1. NaN<sub>3</sub> (sodium nitride) (No. 166), +2% uniaxial strain along [11-20]: WC (remark: doubtful: the cells may differ in a second way, such as a distortion that only some of them made, so their differences needn't come from the stated change) calculated electronic band gap 3.99 eV
2. HfSTe (F-43m): DFT (PBEsol) calculated electronic band gap 0.00 eV
3. rock salt CaO: PBE0@PBE calculated electronic band gap 6.36 eV; vs experiment: band gap = 6.9 eV (direct, from optical data)
4. InAlP2 (P3m1), +1.6% biaxial strain in the (0001) plane: GW (G0W0 from PBE) calculated electronic band gap 2.16 eV; vs experiment: In0.5Al0.5P (zincblende random alloy, F-43m): smallest direct gap = 2.6 eV (film, low-temperature optical absorption)
5. MgZnO<sub>2</sub> (magnesium zinc oxide) (No. 166), +1.6% uniaxial strain along [1-100]: HSE06@PBE calculated electronic band gap 4.38 eV; vs experiment: Mg0.5Zn0.5O (alloy): band gap = 4.5 eV (film, metastable solid solution)
6. ScAl<sub>2</sub>N<sub>3</sub> (scandium aluminum nitride) (No. 156), +3% uniaxial strain along [0001], other dimensions held: PBE0 calculated electronic band gap 4.79 eV
7. cubic BAs (No. 216), +2.4% biaxial strain in the (110) plane: PBE0@PBE calculated electronic band gap 2.25 eV; vs experiment: unstrained BAs (zincblende, F-43m): band gap = 1.83 eV (single crystal, UV-Vis transmission)
8. Mg2Si (Fm-3m), -0.75% uniaxial strain along [110]: hybrid DFT (HSE06) calculated electronic band gap 0.54 eV; vs experiment: unstrained Mg2Si (cubic, Fm-3m): band gap = 0.77 eV